We ran HISS on Si2CN4 (Aea2) (+2.4% uniaxial deformation along [100]) and found that its calculated smallest direct gap is 6.680 eV, its energy relative to the unstrained cell is 3.866 meV/atom and its uniaxial stress, positive in tension is 3.971 GPa.

We ran GGA-PBEsol on barium titanium nitride (BaTiN2) (P4/nmm) and found that its calculated smallest direct gap is 0.741 eV.

When LaAgOSe (P4/nmm) (-1% uniaxial strain along [001]) is calculated with HSE06, the calculated smallest direct gap is 2.168 eV, the energy relative to the unstrained cell is 0.401 meV/atom and the uniaxial stress, positive in tension is -0.634 GPa.

When AlGa5P2As4 (R3) (+2.4% uniaxial deformation along [1-100]) is calculated with HSE06, the calculated smallest direct gap is 1.407 eV, the energy relative to the unstrained cell is 4.904 meV/atom and the uniaxial stress, positive in tension is 2.931 GPa.

We ran WC on B2NP (Pmn2_1) and found that its calculated smallest direct gap is 0.743 eV.

We ran GLLB-SC on rhombohedral GeTe ((10-10) biaxial strain, ε = -2.4%) and found that its calculated smallest direct gap is 1.024 eV.

We ran revM11 on wurtzite BN ((11-20) in-plane biaxial strain of +1%, no out-of-plane cell relaxation) and found that its calculated smallest direct gap is 15.37 eV. In experiments on BN (hexagonal (layered), P63/mmc), the smallest direct gap is 6.42 eV (film, 300 K, photocurrent excitation spectroscopy).

We ran GGA-PBEsol on potassium sodium barium bromide (KNaBa2Br6) (R3) ((0001) biaxial strain, ε = -1.5%) and found that its calculated smallest direct gap is 4.567 eV.

We ran GGA-PBEsol on tin oxide (SnO2) (P3_221) and found that its calculated smallest direct gap is 1.735 eV. In experiments on SnO2 (P42/mnm), the band gap is 3.5 eV (n-type electrode).

We ran SG4 on magnesium nitride (Mg3N2) (P6_3/mmc) ((0001) biaxial strain, ε = -2.25%) and found that its calculated smallest direct gap is 1.299 eV. In experiments on unstrained Mg3N2 (anti-bixbyite, Ia-3), the band gap is 2.8 eV.

When ZnLiAsO4 (I-4) is calculated with r2SCAN+rVV10, the calculated smallest direct gap is 4.053 eV.

We ran PBE0-1/3 on ordered AlP0.5As0.5 (P-4m2) (4 GPa) and found that its calculated smallest direct gap is 3.243 eV.

When rubidium scandium fluoride (RbSc2F7) (Cmmm) is calculated with r²SCAN, the calculated smallest direct gap is 6.515 eV.

When Ge2SiN4 (Imma) ((001) biaxial strain, ε = -0.75%) is calculated with optB88-vdW, the calculated smallest direct gap is 2.515 eV.

When Te2Se (P63mc) (at 3 GPa) is calculated with BEEF-vdW, the calculated smallest direct gap is 0.459 eV.

When Mg5CdZn2O8 (P4/mmm) (at 2.5 GPa) is calculated with GW (G₀W₀@r2SCAN), the calculated smallest direct gap is 4.927 eV.

When BaBO3 (P1) (3 GPa) is calculated with OFR2, the calculated smallest direct gap is 3.860 eV.

When SeOF2 (Pca2_1) (2 GPa) is calculated with GW (G₀W₀@r2SCAN), the calculated smallest direct gap is 6.458 eV.

We ran HSE06 on K2GeH6 (Fm-3m) (keeping the K2SiH6 lattice) and found that its calculated smallest direct gap is 2.444 eV.

We ran HSE06 on ZrSi2N4 (R3m) and found that its calculated smallest direct gap is 3.315 eV.

We ran HISS on Al2In2PAs3 (R3m) (keeping the In2Al2PSb3 lattice) and found that its calculated smallest direct gap is 0.535 eV.

When AgNa2AsTe4 (I-4) is calculated with LDA, the calculated smallest direct gap is 0.483 eV.

When ZnGeO3 (Amm2) (+0.8% uniaxial deformation along [010]) is calculated with r²SCAN, the calculated smallest direct gap is 2.041 eV.

We ran HSE06 on aluminum arsenide (AlAs) ((111) biaxial strain, ε = +2%) and found that its calculated smallest direct gap is 2.440 eV. In experiments on unstrained AlAs (zinc blende, F-43m), the smallest direct gap is 3.03 eV (300 K).

We ran GGA-PBEsol on Al2B3N5 (Imm2) (+2% biaxial strain in the (001) plane) and found that its calculated smallest direct gap is 2.968 eV.

We ran DD-r2SCANH on Zn2SiGeSe6 (R3) (+0.75% uniaxial deformation along [0001]) and found that its calculated smallest direct gap is 1.218 eV.

We ran HSE06 on strontium tin sulfide (SrSnS2) (P4/mmm) and found that its calculated smallest direct gap is 0.323 eV, its hole mass (harmonic mean over directions) is 0.061 m_e, its shear modulus (Hill average) is 31.02 GPa, its Young's modulus (Hill average) is 78.36 GPa, its elastic constant C11 is 98.12 GPa and its elastic constant C12 is 47.45 GPa.

We ran evGW0@PBEsol on Li2Cs2OIBr (I4mm) and found that its calculated smallest direct gap is 3.336 eV.

When InAl2N3 (P-3m1) (at 6 GPa) is calculated with GGA-PBEsol, the calculated smallest direct gap is 3.154 eV.

When Ta2S5 (C2/c) is calculated with PBE0, the calculated smallest direct gap is 1.717 eV.

We ran HSE06 on Zn2CdS2Se (Imm2) and found that its calculated smallest direct gap is 2.282 eV.

When In3GaS4 (R3m) (on the lattice of In3GaSe4) is calculated with rVV10 (remark: doubtful: the gap is so narrow that the bands may be crossed or inverted), the calculated smallest direct gap is 0.199 eV.